Computed values

compound; symmetry; case; measured; theory; remark; result
Y2OTe2; P-6m2; -; -; HSEsol; -; computed electronic band gap 1.14 eV
Fe3Co2Ni; P2/m; +2% biaxial strain in the (100) plane, other dimensions held; -; DFT (PBE); -; "mean density of states in a window of roughly ±0.4 eV centred on EF 0.888 states/eV per atom; spin polarization near EF -64.71 %; largest local spin magnetic moment μ_spin 2.818 μB; mean in-plane stress σ∥ (positive = tensile) 7.657 GPa"
BiSb3Te6; -; 2D sheet; -; RPBE; -; VBM depth below vacuum 5.10 eV
Ti2NbCN2; Amm2; +0.5% isotropic strain within the (100) plane; -; PET-OMAD-S (machine-learned potential); -; mean atomic volume 10.0 Å³/atom
TlGaS2; -; sheet, +2% biaxial strain in its plane; -; HSE06@PBE; doubtful; EA 5.27 eV
LaFe4Sb12; Im-3; +1.5% biaxial strain in the (111) plane; -; PW91; -; mean density of states in a window of roughly ±0.4 eV centred on EF 0.364 states/eV per atom
beta-WP2; -; -; -; r²SCAN+rVV10; -; mean density of states in a window of roughly ±0.2 eV centred on EF 0.169 states/eV per atom
ordered W0.5Mo0.5S2; R3m; -; -; GFN1-xTB (tight binding); doubtful: it relaxed to a cell whose proportions differ from the given one's by over 8%; CBM effective mass 0.86 m0
MoCo2Si6; P-3m1; at 5 gigapascals; -; RPBE+SOC; -; computed electronic band gap 0.00 eV
YNbO4; P-4m2; -; YNbO4 (C2/c): volume = 12.22 Å³/atom (diffraction); MACE-MPA-0 (machine-learned potential); -; mean atomic volume 11.8 Å³/atom
BaCrSb2; I4/mmm; -; -; DFT (PBEsol); -; "mean density of states in a window of roughly ±0.2 eV centred on EF 0.732 states/eV per atom; largest local spin magnetic moment μ_spin 3.056 μB"
M'-YTaO4; -; +6.75% shear deformation between [010] and [100]; unstrained YTaO4 (C2/c): optical gap = 5.0 eV (single crystal, absorption edge from Tauc plots of polarized transmittance); HSE06@PBE; -; computed Eg^dir 6.224 eV
Ta2ZrN3; P-62m; lattice parameters set to Ta2NbN3 values; -; DFT (PBE); -; "⟨dNN⟩ 2.135 Å; ⟨dNN⟩ (Zr site, 3-fold coordination) 2.125 Å"
MoS2; -; 2D sheet, -1.6% in-plane uniaxial strain perpendicular to the shortest lattice vector; -; GFN1-xTB (tight binding); -; computed electronic band gap 1.34 eV
ordered ZnS0.5Se0.5; P3m1; -; -; DFT (PBEsol); -; mean atomic volume 20.8 Å³/atom
HfN; P63mc; -; HfN (B1, Fm-3m): formation enthalpy = -88.2 kcal/mol (298 K); RPBE; doubtful: it includes the strain energy of another functional's geometry; E_f -1.33 eV per atom
ordered PbGe0.5Si0.5; R3m; -; -; revPBE; -; E_f 0.35 eV per atom
BiSbSeTe2; C2/m; +3% isotropic strain within the (100) plane; -; PET-MAD-S 1.6+D3(BJ) (machine-learned potential); -; mean atomic volume 32.7 Å³/atom
NiCoSi4; R-3m; -; -; DFT (PBE); -; "density 4.869 g/cc; ⟨dNN⟩ 2.316 Å; unit-cell parameter a 3.810 Å; unit cell dimension c 18.71 Å; ⟨dNN⟩ (Ni site, 8-fold coordination) 2.353 Å"
Hf2Ti2C3N; R-3m; +1.5% [0001] uniaxial strain; -; PET-OMAD-S (machine-learned potential); -; "strain-induced change in total energy 2.937 meV atom⁻¹; applied uniaxial stress (σ > 0 for tension) 5.779 GPa"
RhAgCu4; R-3m; -; -; DFT (PBEsol); -; mean atomic volume 15.3 Å³/atom
BiSb3S3Te3; -; sheet; -; LAK; doubtful; VBM depth below vacuum 4.96 eV
Ba2ZrTiO6; Pmm2; -; -; PET-MAD-S 1.6 (machine-learned potential); -; mean atomic volume 14.0 Å³/atom
ordered AlSb0.5As0.5; P3m1; -; -; PBE+D3(BJ); -; mean atomic volume 25.9 Å³/atom
TiBiFe2O6; R3; -; -; DFT (PBE); doubtful: it includes the strain energy of another functional's geometry; E_f -1.67 eV per atom
SnCdTe2; -; 2D sheet, lattice parameters set to SnGeTe2 values; -; DFT (PBE); -; mean density of states in a window of roughly ±0.2 eV centred on EF 0.343 states/eV per atom
Hf2Ta3WC6; Cm; +2% isotropic strain within the (001) plane; -; DFT (PBEsol); -; mean density of states in a window of roughly ±0.4 eV centred on EF 0.316 states/eV per atom
ordered HgSe0.25Te0.75; R3m; -; -; DFT (PBE); -; bulk elastic modulus 36 GPa
double perovskite LiLa2RuO6; -; -; -; vdW-DF2; -; computed electronic band gap 0.39 eV
ZrMoSe2Te2; Pm; -; -; PBE+D3(BJ); -; E_f -0.62 eV per atom
MnRu; Pm-3m; -; -; r²SCAN+rVV10; -; mean atomic volume 13.3 Å³/atom
TiSnSe4; -; 2D sheet; -; PW91; -; vacuum work function 5.75 eV